DFT results

According to RPBE, the point defect Ni_Fe in CrFeB4 [P-6m2, no. 187] (1 in 4) has a density of states within about 0.4 eV of the Fermi level of 0.455 states/eV per atom.
According to HSEsol, InGaPAs [Cm, no. 8] has a calculated widest gap near the Fermi level of 0.906 eV and a calculated gap between filled and empty levels of 0.906 eV.
As measured, NaCrSe2 (R-3m) has a saturation moment per atom of 0.75 μB (single crystal, in a saturating field, 2 K, SQUID magnetometry). At the PBEsol+U level, NaCrSe2 [R-3m] shows a net magnetic moment of 0.8 μB/atom.
According to r²SCAN, the point defect Si_Ga in InGaAsSb [Pmm2, no. 25] (1 in 8) has a lattice constant a of 4.352 Å, a lattice constant b of 4.310 Å, a lattice constant c of 6.132 Å, a mean distance from the doped site to its 4 nearest neighbours of 2.537 Å and a change in volume per atom of 0.222 %.
According to revTPSS, Bi4Se3S2Te [Cm, no. 8] (remark: doubtful: it includes the strain energy of another functional's geometry) has a formation energy of -0.3 eV/atom.
At the SevenNet-0 (machine-learned potential) level, the point defect Ga_Si in β-cristobalite silicon dioxide [I-42d, no. 122] (under +1% of biaxial strain in the (001) plane, 1 in 8) shows a substitution energy of 5.2 eV.
When HfSi (Pnma) is measured, the volume is 16.97 Å³/atom (diffraction). According to GGA-PBEsol, FeB-type hafnium monosilicide [Pnma, no. 62] has a volume of 17 Å³/atom.
According to r2SCANh+D4, the (110) surface of Ga3AsSb2 [Cmc21] (12.4 Å film) has an electron affinity of 3.7 eV.
According to r²SCAN, the point defect As_S (4-fold site) in covellite cupric sulfide [P6_3/mmc, no. 194] (5.56% As) has a density of states within about 0.4 eV of the Fermi level of 0.313 states/eV per atom.
At the r2SCAN+rVV10 level, the point defect Au_Ni in Na2NiO2 [C2/m, no. 12] (1 in 7) shows a net spin moment of the cell of 1 μB and a largest spin moment on one atom of 0.414 μB.
As measured, ZnTe (F-43m) has a volume of 28.08 Å³/atom (diffraction). According to PET-OMAD-S (machine-learned potential), zinc telluride [F-43m, no. 216] has a volume of 28 Å³/atom.
When CdSe (P63mc) is measured, the electron affinity is 4.95 eV (approximate value). According to PBE+D3(BJ), the (10-10) surface of wurtzite cadmium selenide (14.9 Å film) has an electron affinity of 4.5 eV.